Simulation summary

Calculations on AgK2Cs3Sb2 [R-3m] ((10-10) in-plane biaxial strain of -2.4%) with GGA-PBEsol yield an electron band mass of 0.19 m_0.

Calculations on double perovskite CrSr2SbO6 [C2/m] (UUD spin structure) with GGA-PBEsol yield a largest local magnetic moment (spin contribution) of 2.699 μB and a relative energy (ferromagnetic start = 0) of 14.23 meV per Cr atom. In the lab, CrSr2SbO6 (P-1) shows an ordered moment of 2.368 μB (for Cr, 2 K, neutron powder diffraction).

Calculations on Ca2GeAs2 [Cmc2_1] (using the Ca2GeP2 cell parameters) with HSE yield a calculated band gap of 0.59 eV.

Calculations on Ba2Zn2Pb [C2/c] with r²SCAN yield a mass per unit volume of 6.406 g cm⁻³, an average distance from each atom to its closest neighbor of 2.999 Å, a cell length a of 11.00 Å, a unit-cell edge length b of 6.524 Å, a c of 9.158 Å and a cell angle beta (conventional cell) of 104.8 deg.

With r²SCAN, we obtain for BiY3O7 [Cmcm] a harmonic mean of the directional hole effective masses of 1.522 m_0.

With r²SCAN, we obtain for NiCo2Fe [I-4m2] a C12 of 169.2 GPa, a C13 of 191.8 GPa, a C33 of 255.8 GPa, a C44 of 142.3 GPa, a largest local magnetic moment (spin contribution) of 2.949 μB and a local orbital moment on the most magnetic species of 0.053 μB.

With rVV10, we obtain for Sn3CuAg8 [P3m1] (under 0.5 GPa pressure) a volume of 20.2 Å³/atom.

Calculations on ordered PbZn3Se2Te1.5S0.5 [Fmm2] with HSE yield a calculated band gap of 1.71 eV.

Calculations on SnHgCu2S2Se2 [P1] with GGA-PBEsol yield a total-energy difference E − E(ordered Fmm2) of 8.326 meV per atom.

With GGA-PBEsol, we obtain for GaSb ((001) in-plane biaxial strain of -1.6%) a volume of 28.0 Å³/atom.

Calculations on Rh2Pd3Pt3 [C222] with r²SCAN yield a volume of 14.8 Å³/atom.

Calculations on CI3F [Pnma] (under 6 GPa pressure) with rVV10 yield a volume of 24.8 Å³/atom.

With r2SCAN+D3(BJ), we obtain for VPd6In [P4/mmm] (at 10 GPa) a calculated band gap of 0.00 eV.

With SCAN, we obtain for RhCr [Pm-3m] (remark: doubtful: it includes the strain energy of another functional's geometry) a total-energy difference E − E_Pmma of -62.21 meV per atom.

With PBEsol+SOC, we obtain for ReBaF6 [R-3m] a magnetic moment per atom of 0.36 Bohr magnetons per atom.

Calculations on AlYI [P-3m1] with r2SCAN+D3(BJ) yield a density of electronic states g(E) within roughly 0.2 eV on either side of the Fermi level of 0.336 states/eV per atom.

Calculations on ordered RbNaAuSb0.5P0.5 [Pm] with PET-MAD-S 1.6+D3(BJ) (machine-learned potential) yield a volume of 28.0 Å³/atom.

Calculations on Al [Pm-3n] with WC yield a calculated band gap of 0.00 eV. In the lab, Al (Fm-3m) shows a band gap of 0 eV (a metal, no gap).

With TM, we obtain for Ca2CoPtN [P4/mmm] a density of electronic states g(E) within roughly 0.2 eV on either side of the Fermi level of 0.442 states/eV per atom.

Calculations on anatase HfO2 [I41/amd] with GGA-PBEsol yield a formation energy from the elements of -3.65 eV/atom. In the lab, HfO2 (phase not stated) shows a formation enthalpy of -1113 kJ/mol (298 K).

With HSE, we obtain for LiH3N3C3S3Cl [R3m] a calculated minimum direct band gap of 3.242 eV and a harmonic mean of the directional hole effective masses of 1.096 m_0.

Calculations on ZrSe2 [R3m] with rVV10 yield a density of electronic states g(E) within roughly 0.2 eV on either side of the Fermi level of 0.598 states/eV per atom and an average v_F of 1.424 10⁵ m/s.

Calculations on TaVCo3Cu [R3m] with HSE yield a lowest q = 0 optical phonon frequency ν_opt (minus sign if imaginary) of -73.55 cm⁻¹.

With GGA-PBEsol, we obtain for Ni3Pt2CoMn2 [Amm2] a calculated band gap of 0.00 eV.

With GGA-PBEsol, we obtain for YZrSbO6 [P312] a formation energy from the elements of -2.78 eV/atom.

Calculations on 2H-TaTe2 with DFT-LDA yield a calculated band gap of 0.00 eV. Experiment gives TaTe2 (C2/m) a band gap of 0 eV (metallic, no gap).

Calculations on NiZrGeAs [P4/nmm] (at 2 GPa) with GGA-PBEsol yield a magnetic moment per atom of 0.04 Bohr magnetons per atom.

Calculations on SrZnF4 [I41/a] (+1.5% biaxial strain in the (100) plane) with AM05 yield a calculated band gap of 5.18 eV.

Calculations on SnCuNi2 [P4/mmm] with revTPSS (remark: doubtful: it includes the strain energy of another functional's geometry) yield a total-energy difference E − E_Fm-3m of 19.04 meV per atom.

Calculations on SnPu [Fm-3m] with r²SCAN (remark: not the ground state) yield a formation energy from the elements of -0.24 eV/atom.

Calculations on SnVMo2Se8 [P3m1] with rev-vdW-DF2 yield a density of electronic states g(E) within roughly 0.4 eV on either side of the Fermi level of 0.653 states/eV per atom, a spin polarization P close to the Fermi level of 14.02 % and a largest local magnetic moment (spin contribution) of 0.997 μB.

Calculations on Sn12Cr [Im-3] with GGA-PBEsol yield a formation energy from the elements of 0.07 eV/atom.